DFT results

Within vdW-DF-C09, body-centered tetragonal zinc oxide is found to have a volume of 12.2 A^3/atom. In experiments on ZnO (P63mc), the volume is 11.80 Å³/atom (diffraction).
Within PET-OMat-S (machine-learned potential), K2BaGeO4 [I-4] (at 3 GPa) is found to have a volume of 18.9 A^3/atom.